CrIr3Rh2 [No. 38] by r²SCAN -> mean nearest-neighbour (NN) spacing 2.638 Å, lattice parameter a 4.305 Å, unit-cell edge length b 2.708 Å, c-axis length 14.03 Å, mean distance between the rhodium site and the 12 closest atoms 2.686 Å
Sn4GeSi3 [Amm2] by r²SCAN -> lattice parameter a 4.272 Å, unit-cell edge length b 8.495 Å, c-axis length 12.11 Å, density 4.776 g/cm3, mean nearest-neighbour (NN) spacing 2.529 Å
tetragonal WO3 [P4/ncc], -0.75% uniaxial strain along [001] by GGA-PBEsol (remark: doubtful) -> hole eff. mass (directional harmonic avg.) 1.762 m_0
Ta5MoSi4 [No. 83] by PET-OMat-S (machine-learned potential) -> C44 138.3 GPa, polycrystalline Poisson's ratio ν (Hill average) 0.263, v_L (polycrystal) 5.545 km s⁻¹, v_t (polycrystal) 3.147 km s⁻¹, Debye temperature from elastic constants 416.6 K
ordered InAs0.875Sb0.125 [No. 115] by DFT-LDA -> calculated band gap 0.00 eV
UFe2P2 [No. 129], biaxial ε_∥ = +1.5%, (001) plane by r²SCAN (remark: doubtful) -> mean density of states in a window of roughly ±0.2 eV centred on E_F 0.924 states/eV per atom, spin polarization near the Fermi level -55.89 %, largest on-site spin moment 2.301 μB, ΔE vs. the undeformed cell -77.97 meV atom⁻¹, average in-plane stress (tensile positive) 3.436 GPa
Hf4Pt4InGaSb2 [No. 82] by PET-OMat-S (machine-learned potential) (remark: without LO-TO splitting) -> highest phonon wavenumber at q = 0 (without LO–TO splitting) 190 cm^-1
MgMnSe2 [No. 123], 5 GPa by GGA-PBEsol (remark: not the ground state) -> lattice parameter a 3.702 Å, c-axis length 15.79 Å, density 5.460 g/cm3, mean nearest-neighbour (NN) spacing 2.596 Å, d_min(Mn–first shell) 2.567 Å, maximum distance from Mn to its first-shell neighbors 2.621 Å
uranium monoarsenide [No. 225] by r²SCAN-L -> atomic volume 26.3 Å^3/atom; vs observed: volume = 23.96 Å³/atom (diffraction)
MgGaSiN3 [No. 9] by HSE06+BSE -> index of refraction n at a wavelength of 589 nm accounting for electron-hole attraction 2.231
Na2MnS2 [No. 72] by HISS (remark: not the ground state) -> calculated band gap 3.13 eV
V3RhPt4 [No. 38], 4 GPa by r²SCAN -> atomic volume 13.9 Å^3/atom
TaNi2Al5 [No. 139] by r²SCAN -> bulk modulus 154 GPa
FeRu3Al12 [No. 38], biaxially strained by -2.25% in the (001) plane, cell otherwise fixed by r²SCAN -> mean nearest-neighbour (NN) spacing 2.375 Å, d_min(Al–first shell) 2.322 Å, maximum distance from Al to its first-shell neighbors 2.533 Å
SrAg2S2 [No. 141], -0.75% axial strain in the [100] direction by HSE -> calculated minimum direct band gap 3.084 eV, hole eff. mass (directional harmonic avg.) 0.521 m_0, ΔE vs. the undeformed cell 0.268 meV atom⁻¹, uniaxial tensile stress (negative in compression) -0.397 GPa
InSbTe4 [No. 2] by GGA-PBEsol -> formation enthalpy -0.10 eV per atom